Simulation summary

According to CHGNet 0.3.0 (machine-learned potential), MnBiFe$_2$O$_6$ in R3, No. 146 (remark: not the ground state) has a volume per atom of 12.0 Å³ per atom.
According to SevenNet-l3i5 (machine-learned potential), FeNiCu in P3m1, No. 156 has a volume per atom of 10.9 Å³ per atom.
According to MACE-MPA-0 (machine-learned potential), Fe2Ni in P-3m1 has a volume per atom of 11.6 Å³ per atom.
According to DFT-PBEsol, FePtNi in P3m1, No. 156 has a volume per atom of 12.6 Å³ per atom.
At the MACE-MPA-0 (machine-learned potential) level, rocksalt MgO shows a volume per atom of 9.6 Å³ per atom. When MgO (Fm-3m) is measured, the volume is 9.34 Å³/atom (diffraction).
According to Stillinger-Weber (force field), Zn3SeS2 in Imm2 has a volume per atom of 21.0 Å³ per atom.
According to optB88-vdW, 1T-PtSSe (remark: doubtful: it relaxed to a cell whose proportions differ from the given one's by over 8%) has a volume per atom of 20.2 Å³ per atom.
According to WC, rocksalt HfN has a volume per atom of 11.5 Å³ per atom. In experiments on it, the volume is 11.53 Å³/atom (diffraction).
At the SevenNet-l3i5 (machine-learned potential) level, KNaBi$_2$Hf$_4$O$_{12}$ in Pmm2, No. 25 shows a volume per atom of 14.3 Å³ per atom.
At the DFT-PBEsol level, ordered CdSe$_{0.25}$S$_{0.75}$ in P$\bar{4}$3m, No. 215 shows a volume per atom of 25.6 Å³ per atom.
According to DFT-PBE, Pt$_5$PdSi$_3$ in C2, No. 5 has a volume per atom of 15.8 Å³ per atom.
At the DFT-PBEsol level, RbO in Immm shows a volume per atom of 21.7 Å³ per atom.